DFT results

| Formula | Space group | System | lab value | Method | Remark | Result |
|---|---|---|---|---|---|---|
| intermetallic CrNi5 | Cmmm | - | - | PET-OMat-S (machine-learned potential) | without LO-TO splitting | highest optical phonon frequency at Γ 286 1/cm |
| intermetallic Ni4PdAgIn6 | P2/m | - | - | BEEF-vdW | - | N(E) within ~0.4 eV of E_F 0.522 states/eV per atom |
| Au3Ge | Imm2 | - | - | PET-OMat-S (machine-learned potential) | - | bulk modulus B_0 81 GPa |
| LiCuAg2Cl4 (lithium copper silver chloride) | Pmm2 | - | - | LDA | - | average volume per atom 21.3 Å³/atom |
| C4 Mo1 Si2 Ti1 | P3m1 | - | - | GGA-PBEsol | - | N(E) within ~0.2 eV of E_F 0.277 states/eV per atom; VRH shear modulus G 81.35 GPa; Young's modulus (Voigt–Reuss–Hill average) 215.5 GPa; second-order elastic constant C11 342.6 GPa; second-order elastic constant C12 145.7 GPa; second-order elastic constant C13 127.8 GPa |
| wurtzite CdTe | - | applied [0001]–[11-20] shear of +3% | unstrained CdTe (F-43m): hole mass = 0.72 mₑ (of the heavy hole) | SCAN+rVV10 | - | hole effective mass m_h* harmonically averaged over directions 0.282 m_e; strain energy per atom 1.393 meV/atom; σ_shear 0.347 GPa |
| ordered Cd0.8Zn0.2Se | I-4 | ε_biax = -3.6% in the (001) plane, all other strains zero | - | Stillinger-Weber (force field) | - | strain energy per atom 29.27 meV/atom; mean in-plane normal stress in the tension-positive convention -5.207 GPa |
| HfNb2P (hafnium niobium phosphide) | Cmcm | - | - | LAK | doubtful: it includes the strain energy of another functional's geometry | heat of formation -0.82 eV/atom |